rhombohedral lithium nitrate in #167 by r²SCAN → formation energy -1.03 eV/atom [experiment: formation enthalpy = -482.9 kJ/mol (298.15 K, National Bureau of Standards evaluation of thermochemical measurements)]
hexagonal GdCo5 in #191 by r²SCAN → formation energy -0.06 eV/atom